Computed values

Ge4SSe2Te (Pm) by HSE06@PBE → computed minimum direct band gap 1.049 eV
CdZnGa4O8 (F-43m), -1.2% uniaxial strain along [110] by DFT (PBEsol) → computed minimum direct band gap 1.982 eV
Li2TaNbO6 (P4/m), at 6 GPa by HSE06@PBE → computed minimum direct band gap 4.169 eV
Mg4STe3 (P-4m2), +0.75% biaxial strain in the (001) plane by HSE06@PBE → computed minimum direct band gap 2.876 eV
Sr2ZrSnO6 (I4/m) by WC → computed minimum direct band gap 3.937 eV
thallium gallium ditelluride (I4/mcm), on the lattice of TlInTe2 by r2SCAN meta-GGA → computed minimum direct band gap 1.141 eV
lonsdaleite (C) (P63/mmc) by GFN1-xTB (tight binding) → computed minimum direct band gap 5.725 eV [experiment: C (diamond, Fd-3m): smallest direct gap = 7.4 eV (300 K)]
BaSr2O3 (P-3m1), -2% uniaxial strain along [0001] by HSE06@PBE → computed minimum direct band gap 4.292 eV
KScO2 (R-3m), +0.8% biaxial strain in the (0001) plane by DFT (PBE) → computed minimum direct band gap 4.066 eV
HfZrTi2O8 (Pmm2), +1.5% shear strain between [001] and [010] by HSE06 hybrid DFT → computed minimum direct band gap 3.748 eV
diantimony tritelluride, sheet by DFT (PBEsol) → computed minimum direct band gap 0.928 eV
kesterite-type CZGeSe, -2.25% biaxial strain in the (001) plane by PBE+D3(BJ) (remark: doubtful: the gap is so narrow that the bands may be crossed or inverted) → computed minimum direct band gap 0.032 eV [experiment: unstrained Cu2ZnGeSe4 (I-4): band gap = 1.38 eV (powder, diffuse reflectance)]
Sc2InN3 (I4/mmm) by DFT-LDA → computed minimum direct band gap 0.442 eV
Pb3S2Se (Immm), -0.75% uniaxial strain along [100] by DFT (PBEsol) (remark: doubtful: the gap is so narrow that the bands may be crossed or inverted) → computed minimum direct band gap 0.148 eV
Pb3SnTi2O9 (Pmm2) by DFT (PBE) → computed minimum direct band gap 1.870 eV
HfZr3O8 (I4/mmm) by HSE06 hybrid DFT → computed minimum direct band gap 5.030 eV
antimonyl bromide, sheet by revPBE → computed minimum direct band gap 1.880 eV
tungsten(VI) sulfide (P-42_1m) by HSE06 hybrid DFT → computed minimum direct band gap 1.838 eV
TaSbO5 (I4mm) by WC → computed minimum direct band gap 1.632 eV
HgClI (P-4m2), +4.5% shear strain between [100] and [001] by DFT (PBEsol) → computed minimum direct band gap 0.744 eV
Ge4S2SeTe (Pm), +2% biaxial strain in the (001) plane by HSE06@PBE → computed minimum direct band gap 1.243 eV
half-Heusler LiMgP, +1% uniaxial strain along [110] by r2SCAN meta-GGA → computed minimum direct band gap 3.076 eV
YScAl4N6 (Cm), on the lattice of YScGa4N6 by r2SCAN meta-GGA → computed minimum direct band gap 3.243 eV
SnSiSe4 (Fmm2) by HSE06@PBE → computed minimum direct band gap 1.811 eV